| Compound | Symmetry | Case | Method | Remark | Result | lab value |
|---|---|---|---|---|---|---|
| Cu2CdSiS2Te2 | #5 | uniaxially strained by -2% along [001] | HSE06 hybrid DFT | without LO-TO splitting | highest Γ-point phonon frequency 488 cm^-1 | - |
| ZrCr2SiC4 | #156 | - | TPSS | doubtful: the average over energy may be far from the value at the Fermi level itself, and can even change the other way | density of states N(E) averaged over approximately EF ± 0.2 eV 0.481 states/eV per atom | - |
| ordered Sn0.5Si2.5N4 | #6 | - | r2SCAN meta-GGA | - | mean atomic volume 11 Å³/atom | - |
| Sc2TaNbO8 | P-1 | - | DFT (PBEsol) | - | S-wave velocity of the polycrystalline material 4.129 km/s; ΘD (elastic) 602.8 K | - |
| Ir3Rh | Pm-3m | - | N12 | without LO-TO splitting | highest Γ-point phonon frequency 207 cm^-1 | - |
| Al2In | #12 | - | HSE06 hybrid DFT | - | computed energy band gap 0.0 eV | - |
| Cs3Li2Cl5 | Imm2 | - | r2SCANh+SOC | - | computed energy band gap 6.6 eV | - |
| BiNO2F6 | #65 | - | HSEsol | - | computed Eg^dir 5.297 eV | - |
| HfThI8 | #119 | - | EV93 | - | ε∞ (isotropic average) 5.992; static refractive index n(0) averaged over directions 2.448 | - |
| RbK3Zn2Se4 | #8 | - | r2SCAN+D3(BJ) | - | mean atomic volume 29 Å³/atom | - |
| FeGaSn | #216 | - | DFT (PBEsol) | not the ground state; doubtful | density of states N(E) averaged over approximately EF ± 0.2 eV 0.933 states/eV per atom; average vF 4.001 10⁵ m/s; arithmetic mean of the Voigt and Reuss shear moduli 42.73 GPa; isotropic Young's modulus in the Voigt–Reuss–Hill (VRH) scheme 114.6 GPa; elastic modulus C11 176.3 GPa; elastic modulus C12 91.48 GPa | - |
| RbNaS | #129 | - | HSE06 hybrid DFT | - | mean atomic volume 28 Å³/atom | volume 27.78 Å³/atom (diffraction) |